First-principles data

| crystal | symmetry | case | measured | functional | remark | result |
|---|---|---|---|---|---|---|
| Al₂SeO₆ | P321, trigonal | - | - | hybrid DFT (HSE06) | - | E_f -1.96 eV atom⁻¹ |
| BiTa₇O₁₉ | P6̄c2, hexagonal | - | - | r²SCANh | - | calculated smallest direct gap 4.38 eV; ρ 8.84 g cm⁻³; energy relative to competing phases -11 meV per atom |
| NiGeWO₆ | P2₁/c, monoclinic | - | - | r²SCAN+U | - | ρ 7.29 g cm⁻³; energy relative to competing phases 93 meV per atom |
| LaGeNbSe₅ | P4/nmm, tetragonal | - | - | r²SCAN+rVV10 | - | net magnetization 0.00 μ_B/atom |
| (221̄) KSbTe₂ surface | C2/c, monoclinic | - | - | r²SCAN+rVV10 | perhaps lowered by a distortion | surface energy σ 0.25 J/m2 |
| FeSc2TiO5N | P-6m2 | - | - | r²SCAN+U | - | mean atomic volume 11.3 Å3/atom |
| Zn₅Fe₁₈O₃₂ | I4̄, tetragonal | - | - | r²SCAN+U | - | bulk modulus 164 GPa |
| CrN | P-6m2 | no spin | CrN (Pnma): bulk modulus = 262 GPa (powder, 295 K, synchrotron XRD in a diamond-anvil cell) | DFT (r2SCAN) | - | bulk modulus 384 GPa |
| CrCoAl2 | P4/mmm | (101) surface | - | DFT (r2SCAN) | - | vacuum work function 4.12 eV |
| (121) Fe₄Ir surface | I4/m, tetragonal | - | - | DFT (r2SCAN) | - | surface energy σ 2.54 J/m2 |
| WNi | P4/mmm, tetragonal | - | - | DFT (r2SCAN) | - | net magnetization 0.00 μ_B/atom |
| BaNd2CuO5 | P4/mbm | - | - | DFT (r2SCAN) | - | ρ 7.19 g cm⁻³; energy relative to competing phases -25 meV per atom |
| MnFe₂Ru | P4/mmm, tetragonal | - | - | DFT (r2SCAN) | - | mean atomic volume 12.7 Å3/atom |
| NaFeO₃ | R3̄c, rhombohedral | - | - | DFT (r2SCAN) | - | E_f -1.34 eV atom⁻¹ |
| Sr₅Mo₃O₁₂ | P2₁/c, monoclinic | - | - | DFT (r2SCAN) | - | ρ 5.59 g cm⁻³; energy relative to competing phases 74 meV per atom; cohesive energy 5.68 eV atom⁻¹; density of states at the Fermi level 0.21 per eV per atom |
| Cu₂MnSiO₄ | I4̄2m, tetragonal | - | - | r²SCAN+U | - | modulus of rigidity (G) 18 GPa; tensile modulus 51 GPa |
| Zr₄Ta₁₇Mn₁₆ | I4/mmm, tetragonal | - | - | DFT (r2SCAN) | - | E_f -0.10 eV atom⁻¹ |
| B1 MnO | - | - | ordered moment = 4.58 μB (for Mn) | DFT (r2SCAN) | - | maximum local magnetic moment 4.17 μ_B; Js 0.00 T; energy of the lowest non-ferromagnetic order relative to the ferromagnetic state -116 meV per magnetic atom |
| Mn2ZnC | R-3m | - | - | PBEsol+DMFT at 600 K with a fixed double counting | - | magnetic-ion share of the DMFT DOS at the gap edge where that share is smaller (0 if gapless or if a wide band sets the gap) 0.00 % |
| URuIr₂ | P4/mmm, tetragonal | - | - | DFT (r2SCAN) | - | bulk modulus 283 GPa |
| GdLuY₂RuBr₅ | P1, triclinic | - | - | DFT (r2SCAN) | - | modulus of rigidity (G) 13 GPa; tensile modulus 32 GPa |
| Mg₆Ti₈N₇ | P3̄m1, trigonal | - | - | DFT (r2SCAN) | - | modulus of rigidity (G) 80.5 GPa; tensile modulus 195 GPa |
| NiSc3O6 | R-3 | - | - | hybrid DFT (HSE06) | - | mean atomic volume 11.2 Å3/atom |
| ScMnNi4 | F-43m | (110) surface | - | DFT (r2SCAN) | - | surface energy σ 2.15 J/m2 |
| Fe₂MoO₆ | R3m, rhombohedral | transition: Néel | - | HSE06 fit to orders | - | HSE06 Weiss constant from a fit to ordered spin states -1081 K |
| MnNb₃S₆ | P3m1, trigonal | - | - | r²SCAN+rVV10 | - | maximum local magnetic moment 4.05 μ_B; Js 0.05 T; unsigned degree of spin polarisation at EF 56 %; energy of the lowest non-ferromagnetic order relative to the ferromagnetic state -29 meV per magnetic atom |
| CdBr₂Cl₃ | P1, triclinic | start: HSE06 | - | derived from G0W0@HSE06 | - | G0W0 correction to the HSE06 band gap 1.54 eV |
| As₂TeSe₂ | R3̄m, rhombohedral | - | - | r²SCAN+D4 | - | modulus of rigidity (G) 19 GPa; tensile modulus 48 GPa |
| TaNbGe₂As₆ | Cm, monoclinic | - | - | r²SCAN+rVV10 | - | E_f -0.21 eV atom⁻¹ |
| Ni₇B | Cmcm, orthorhombic | - | - | DFT (r2SCAN) | - | energy relative to competing phases 84 meV per atom; cohesive energy 4.88 eV atom⁻¹; density of states at the Fermi level 1.07 per eV per atom |
| IrZnGa | C2/c, monoclinic | - | - | r²SCAN+rVV10 | - | E_f -0.40 eV atom⁻¹ |
| Co₂Ni₄B | P4/nbm, tetragonal | - | - | DFT (r2SCAN) | - | E_f -0.11 eV atom⁻¹ |